First-principles data

formula	space group	system	method	atomic volume [Å3/atom]	expt.
ordered Cd0.5Hg0.5Te	Pmn2_1	-	r2SCAN	35.4	-
ordered Hf0.5Ti0.5Nb4	Cmmm	biaxial ε_∥ = +4.5%, (010) plane	PET-MAD-S 1.6 (machine-learned potential)	19.1	-
Zr4CN3	I4/mmm	-	r2SCAN	12.3	-
Au2ZnSiS4	Pmn2_1	-	PBEsol	20.1	-
SrAlLaIn	P4mm	-	SCAN+rVV10	30.3	-
rock-salt lead selenide	-	-	LDA	27.5	volume = 28.71 Å³/atom (diffraction)
SrOBr	C2/m	at 6 GPa	r²SCAN+D3(BJ)	19.7	-
Sc3Zr	Pm-3m	-	LDA	21.9	-